MoSn3S8 (R-3m, #166) by r²SCAN+rVV10 => density of electronic states g(E) within roughly 0.4 eV on either side of the Fermi level 0.449 states/eV per atom
Li2Cu4BiAsO8 (P4mm) by PBE+U (remark: doubtful) => density of electronic states g(E) within roughly 0.4 eV on either side of the Fermi level 0.325 states/eV per atom
TaC (P63mc) by RPBE => density of electronic states g(E) within roughly 0.4 eV on either side of the Fermi level 0.374 states/eV per atom
Au9InSn2 (P2, #3), biaxially strained by +3.6% in the (001) plane by r2SCAN => density of electronic states g(E) within roughly 0.4 eV on either side of the Fermi level 0.322 states/eV per atom, mean in-plane stress σ∥ (positive = tensile) 1.924 GPa
Nb3VO8 (Cmmm, #65) by PBEsol => density of electronic states g(E) within roughly 0.4 eV on either side of the Fermi level 0.488 states/eV per atom, spin polarisation near the Fermi level 28.46 %, largest local magnetic moment (spin contribution) 1.860 μB
Ti3C2Si (P63/mmc, #194) by LDA => density of electronic states g(E) within roughly 0.4 eV on either side of the Fermi level 0.301 states/eV per atom
TiTa2IrCo8 (Cm, #8), biaxially strained by +2% in the (001) plane by RPBE => density of electronic states g(E) within roughly 0.4 eV on either side of the Fermi level 1.218 states/eV per atom
GaB5N3P3 (Amm2), at 0.5 GPa by PBE+D3(BJ) => density of electronic states g(E) within roughly 0.4 eV on either side of the Fermi level 0.023 states/eV per atom
HfZrN2 (Fdd2, #43) by LAK => density of electronic states g(E) within roughly 0.4 eV on either side of the Fermi level 0.235 states/eV per atom
WAsI (Pm, #6), biaxially strained by -4.5% in the (001) plane by LDA => density of electronic states g(E) within roughly 0.4 eV on either side of the Fermi level 0.509 states/eV per atom
Hf3Nb5N8 (Fmm2, #42) by PBE (remark: doubtful: the average over energy may be far from the value at the Fermi level itself, and can even change the other way) => density of electronic states g(E) within roughly 0.4 eV on either side of the Fermi level 0.333 states/eV per atom
ScNi6C2Te2 (Pm, #6) by LDA => density of electronic states g(E) within roughly 0.4 eV on either side of the Fermi level 0.568 states/eV per atom
Pd4S5F3 (Imm2, #44), pressure: 3 GPa by PBE => density of electronic states g(E) within roughly 0.4 eV on either side of the Fermi level 0.667 states/eV per atom
GeC (germanium carbide) (Pm, #6), under uniaxial strain of -1% in the [100] direction by PBE => density of electronic states g(E) within roughly 0.4 eV on either side of the Fermi level 0.221 states/eV per atom, energy difference ΔE with respect to the unstrained lattice 0.839 meV per atom, uniaxial stress σ (positive in tension) -1.950 GPa
SnZnO2 (P4mm) by PBEsol => density of electronic states g(E) within roughly 0.4 eV on either side of the Fermi level 0.105 states/eV per atom
NbW2MoS8 (P3m1, #156), biaxially strained by +0.8% in the (0001) plane by GFN1-xTB (tight binding) => density of electronic states g(E) within roughly 0.4 eV on either side of the Fermi level 0.255 states/eV per atom, energy difference ΔE with respect to the unstrained lattice 1.455 meV per atom, mean in-plane stress σ∥ (positive = tensile) 1.578 GPa
NbSeTe (P3m1, #156) by PBE+D3(BJ) => density of electronic states g(E) within roughly 0.4 eV on either side of the Fermi level 0.750 states/eV per atom
HfMn6Sn6 (P6/mmm, #191), biaxially strained by -1.5% in the (0001) plane by WC => density of electronic states g(E) within roughly 0.4 eV on either side of the Fermi level 0.530 states/eV per atom, spin polarisation near the Fermi level -2.23 %, largest local magnetic moment (spin contribution) 2.319 μB [experiment: unstrained HfMn6Sn6 (P6/mmm): ordered moment = 2.18 μB (powder, for Mn, 2 K, neutron diffraction)]
ZrWMo2S8 (Pmm2) by PBE+D3(BJ) (remark: doubtful: the average over energy may be far from the value at the Fermi level itself, and can even change the other way) => density of electronic states g(E) within roughly 0.4 eV on either side of the Fermi level 0.300 states/eV per atom
SiSn (C222, #21) by LDA => density of electronic states g(E) within roughly 0.4 eV on either side of the Fermi level 0.404 states/eV per atom
TaMoN2 (P-6, #174), +3% strain along [11-20], no Poisson relaxation by PBEsol => density of electronic states g(E) within roughly 0.4 eV on either side of the Fermi level 0.455 states/eV per atom, energy difference ΔE with respect to the unstrained lattice 13.34 meV per atom, uniaxial stress σ (positive in tension) 12.88 GPa
Nb3V3S8 (Pm, #6), (100) in-plane biaxial strain of +2.4%, no out-of-plane cell relaxation by PBEsol => density of electronic states g(E) within roughly 0.4 eV on either side of the Fermi level 0.538 states/eV per atom, energy difference ΔE with respect to the unstrained lattice 13.85 meV per atom, mean in-plane stress σ∥ (positive = tensile) 5.145 GPa
Sb2PI (P3m1, #156), pressure: 1.5 GPa by r²SCAN+D3(BJ) => density of electronic states g(E) within roughly 0.4 eV on either side of the Fermi level 0.392 states/eV per atom
TiVO4 (P21/c, #14), biaxially strained by +0.5% in the (001) plane by LDA (remark: doubtful) => density of electronic states g(E) within roughly 0.4 eV on either side of the Fermi level 0.459 states/eV per atom, spin polarisation near the Fermi level 58.49 %